Computed values

According to MGGAC, ordered Rb0.5K0.5PbP [P3m1] (keeping the RbKPb2As2 lattice) has an electron effective mass of 0.26 m_e.

According to PBEsol, ordered Ga0.125Al0.875P0.25As0.75 [Pm] (remark: doubtful) has an electron effective mass of 0.32 m_e.

According to HSE06, MgLaNi2Sb2 [P-3m1] has a DOS near EF (about ±0.2 eV) of 0.346 states/eV per atom.

According to r2SCAN+rVV10, Sn2ZnO3 [P21/m] has a cell volume per atom of 17 Å3/atom.

At the r2SCAN level, AgPAsN [C2] (C2 atomic arrangement with 36% mixed pairs) shows a cell volume per atom of 18 Å3/atom.

According to MACE-MPA-0 (machine-learned potential), Ta3Mn8Hg [P3m1] has a cell volume per atom of 13 Å3/atom.

At the rMS-RPBEl level, Ag2CuSbS4 [I-42m] shows a DOS near EF (about ±0.2 eV) of 0.062 states/eV per atom.

According to LDA, Mn2PdNiSb2 [R3m] (biaxially strained by +1% in the (0001) plane) has a net magnetization of 1.3 μB/atom.

According to HSE06, K3Cd2F7 [I4/mmm] (keeping the K3Zn2F7 lattice) has a calculated energy band gap of 5.3 eV.

At the PBEsol+DMFT level, BaV3O8 [C2/m] shows a maximum long-time d-shell magnetic moment in the paramagnetic phase of 0.923 Bohr magnetons and a largest unscreened (instantaneous) d-shell local moment of 1.529 Bohr magnetons.

At the PET-OMat-S (machine-learned potential) level, Mg2Pt9Pd [P4/mmm] shows a compression modulus of 192 GPa.

At the HSE06 level, Fe3Co4Ga2 [P-3m1] shows an E_form of -0.3 eV atom⁻¹.

At the MACE-MPA-0 (machine-learned potential) level, KNa2AgO2 [I4/mmm] (remark: without LO-TO splitting) shows an ω_max(Γ) of 498 cm-1.

According to PET-OMat-S (machine-learned potential), Be2GeSiAs4 [I-4] has a lowest ω_opt(Γ) (< 0 if imaginary) of 110.4 cm-1.

At the vdW-DF2 level, ordered Hf0.5Zr0.5Ga [P21/c] (remark: doubtful: it includes the strain energy of another functional's geometry) shows an energy difference ΔE with respect to the I-4m2 ordered configuration of -1.941 meV/atom.

At the HSE06 level, Mg4Sn3 [Immm] shows a calculated energy band gap of 0.0 eV.

According to r2SCAN, TiNbO4 [I-4m2] has a net magnetization of 0.1 μB/atom.

At the PET-MAD-S 1.6 (machine-learned potential) level, Ti5In [Cmmm] (ε_[010] = -0.75%, uniaxial) shows a cell volume per atom of 18 Å3/atom.

At the LAK level, CaBe2Ge2-type LaPt2Ge2 (remark: doubtful: it includes the strain energy of another functional's geometry) shows an E_form of -1.0 eV atom⁻¹.

At the B3PW91 level, FrNa2LiCu2P2 [C2/m] shows a calculated energy band gap of 1.8 eV.

At the v2-sregTM level, HgP2 [P63/mmc] (biaxially strained by +2% in the (0001) plane) shows a calculated energy band gap of 0.3 eV.

According to PBEsol+DMFT, CoGaAl2 [Cmcm] has a maximum long-time d-shell magnetic moment in the paramagnetic phase of 0.156 Bohr magnetons, a largest unscreened (instantaneous) d-shell local moment of 1.325 Bohr magnetons and an effective mass enhancement of 1.266.

According to PET-OMat-S (machine-learned potential), HfZr2Ru4Ge2Si2 [Immm] has a cell volume per atom of 16 Å3/atom.

According to HISS+SOC, TaPt2Ni [Pmmn] has a calculated energy band gap of 0.0 eV.

When unstrained NbO2 (I41/a) is measured, the volume is 11.68 Å³/atom (diffraction). At the MACE-MPA-0 (machine-learned potential) level, NbO2 [I41/amd] (biaxially strained by +3% in the (001) plane) shows a cell volume per atom of 13 Å3/atom.

According to r2SCAN, ordered Mg0.5Cd0.5Ni2Ga [Cmmm] (keeping the MgCdPt4Ga2 lattice) has a mean NN distance of 2.749 Å and an average Ni-site bond length (12 nearest neighbors) of 2.800 Å.

According to r2SCAN, ordered Zn0.2Hg0.8Se0.4Te0.6 [C2/m] has a DOS near EF (about ±0.2 eV) of 0.446 states/eV per atom.

At the optB88-vdW level, ScCr2Ge2 [I4/mmm] shows a DOS near EF (about ±0.2 eV) of 0.531 states/eV per atom and a largest single-site spin moment (m_max) of 2.158 Bohr magnetons.

According to HSE06, La2PtP2 [P63/mmc] has a calculated energy band gap of 0.0 eV.

According to r2SCAN, TiMnCo6 [P4/mmm] (remark: doubtful) has a net magnetization of 1.5 μB/atom.

When USbTe (P4/nmm) is measured, the volume is 28.15 Å³/atom (diffraction). At the PBEsol level, USbTe [P4/nmm] shows a cell volume per atom of 27 Å3/atom.

According to PBEsol, ordered SrZr0.5Ti0.5O3 [P4mm] (remark: doubtful) has a directional harmonic mean hole mass ⟨1/mh*⟩⁻¹ of 1.428 m_e.